Q: What does DFT (r2SCAN) give for a B_C center in HfNbCN in R3m, rhombohedral (1 in 7)?
A: The lattice constant a is 3.192 Å, the lattice constant c is 15.76 Å, the mean distance from the doped site to its 6 nearest neighbours is 2.255 Å and the change in volume per atom is 0.640 %.

Task: estimate the PET-OMAD-S (machine-learned potential) result for a (11-20)-oriented YGa2 surface in P6/mmm, hexagonal (8.5 Å film).
Answer: surface energy 1.23 J/m²

Task: estimate the CHGNet 0.3.0 (machine-learned potential) result for CoCuRh4O8 in F-43m.
Answer: bulk modulus 120 GPa

Task: estimate the DFT-PBE result for HfTiGe2Si2 in F222, orthorhombic.
Answer: volume 16.2 Å³ per atom

Q: What does hybrid DFT (HSE06) give for 4H-SnS2?
A: The calculated widest gap near the Fermi level is 1.955 eV and the calculated gap between filled and empty levels is 1.955 eV.
In experiments on SnS2 (P63mc), the band gap is 2.22 eV (4-layer polytype, optical absorption).

Q: What does PET-OMat-S (machine-learned potential) give for GdNiSi in P4/nmm, tetragonal?
A: The bulk modulus is 87 GPa.

Task: estimate the DFT (r2SCAN) result for Ge substituting for In in InGaSb2 in P-4m2 (25% Ge).
Answer: calculated gap between filled and empty levels 0.000 eV

Q: What does HSE06@PBE give for wurtzite MgSe in P63mc?
A: The calculated smallest direct gap is 3.570 eV.
Measurements on MgSe (zinc blende, F-43m) find a band gap of 4.05 eV (300 K).

Q: What does RPBE give for a (1 0 1)-oriented RhPb2 surface in I4/mcm, tetragonal (6.6 Å film)?
A: The work function is 3.59 eV.

Task: estimate the DFT (LDA) result for a (0 1 0)-oriented Ga3PAs2 surface in Imm2, orthorhombic (12.0 Å film).
Answer: ionization potential 5.04 eV

Task: estimate the PET-OMAD-S (machine-learned potential) result for a (1 1 0)-oriented α-CuInSe2 surface (8.2 Å film).
Answer: surface energy 0.37 J/m²

Task: estimate the r²SCAN+D3(BJ) result for AlSe in C2/m.
Answer: mean electron effective mass 0.44 electron masses

Task: estimate the hybrid DFT (HSE06) result for a (10-10) slab of greenockite (CdS) (10.7 Å film).
Answer: calculated band gap 2.46 eV
In the lab, bulk CdS (hexagonal, P63mc) shows a band gap of 2.42 eV.

Q: What does DFT-PBE give for a sheet of CrCl3?
A: The net magnetic moment is 0.75 μB per atom.

Q: What does DFT-PBE give for CoAuIn2 in Cmmm (remark: doubtful)?
A: The largest spin moment on one atom is 1.164 μB.

Q: What does MS2 give for KLaTi2O6 in I-42m, tetragonal?
A: The mean electron effective mass is 1.15 electron masses.